Compound & Space group & Case & Functional & Volume [Å^3/atom] & experiment \\
\hline
CsPbSnI5 & Fmmm & - & DFT-LDA & 37.0 & - \\
tetragonal Mg3F2Br4 & I4/mmm, No. 139 & - & DFT (PBEsol) & 25.1 & - \\
hexagonal InGaO3 & P63/mmc & +0.5% uniaxial strain along [0001] & SevenNet-0 (machine-learned potential) & 12.0 & unstrained InGaO3 (P63/mmc): volume = 11.42 Å³/atom (diffraction) \\
rocksalt SnS & - & - & DFT (PBEsol) & 23.6 & volume = 24.39 Å³/atom (diffraction) \\
MnSnO3 & R3c & -3% biaxial strain in the (0001) plane & DFT (PBEsol) & 11.4 & unstrained MnSnO3 (R-3): volume = 12.02 Å³/atom (diffraction) \\
rhombohedral Sn3ZrS8 & R-3m, No. 166 & (0001) plane strained biaxially by -1.5% & PET-OMAD-S+D3(BJ) (machine-learned potential) & 21.2 & - \\
tetragonal In2CuLiTe4 & I-4, No. 82 & - & PET-MAD-S 1.6 (machine-learned potential) & 31.5 & - \\
orthorhombic Ti2LaKO6 & Amm2, No. 38 & - & r2SCAN meta-GGA & 11.9 & - \\